Calculated properties

With r2SCAN, we obtain for CsVSe2 (C2/c) a largest spin moment on one atom of 1.877 μB. With r2SCAN+rVV10, we obtain for MnS2 (manganese disulphide) (R-3m) a largest spin moment on one atom of 3.107 μB. When MnS2 (Pa-3) is measured, the ordered moment is 5 μB (for Mn, 4.2 K). Calculations on Cs2V2Br5Cl (Amm2) with PBEsol+SOC (remark: not the ground state) yield a largest spin moment on one atom of 2.612 μB and a largest orbital moment on one atom, in size of 0.009 μB. Calculations on Fr2MoCuI6 (Fm-3m) with r2SCAN+rVV10 (remark: not the ground state) yield a largest spin moment on one atom of 2.573 μB. Calculations on Li3UO4 (I4/mmm) (+3% uniaxial strain along [100], other dimensions held) with HSE06 yield a largest spin moment on one atom of 1.076 μB. With MS-B86bl, we obtain for MnFe2Al (Fm-3m) (remark: not the ground state) a largest spin moment on one atom of 2.269 μB. Calculations on Mn2Fe2PdPt (P2/m) with PBEsol (remark: not the ground state; doubtful: two programs disagree under PBEsol) yield a largest spin moment on one atom of 3.154 μB. Calculations on Co2P2O7 (dicobalt diphosphate) (C2/m) with optB88-vdW+U yield a largest spin moment on one atom of 2.789 μB. Calculations on GeCu2O4 (C2/c) (+1.2% uniaxial strain along [100]) with r2SCAN yield a largest spin moment on one atom of 0.688 μB, an energy relative to the unstrained cell of 1.242 meV/atom and a uniaxial stress, positive in tension of 3.080 GPa. As measured, GeCu2O4 (I41/amd) has an ordered moment of 0.89 μB (for Cu, roughly, at 2 K, by neutron diffraction, on a powder). Calculations on SrRuTeO6 (P312) (-1.6% uniaxial strain along [0001]) with LDA yield a largest spin moment on one atom of 1.399 μB. Calculations on Cu2CoCrO4 (C2/m) (+2.4% biaxial strain in the (001) plane) with HSE06 yield a largest spin moment on one atom of 2.851 μB. With r2SCAN, we obtain for Na3CrMo2O6 (C2/m) (remark: not the ground state) a largest spin moment on one atom of 2.460 μB.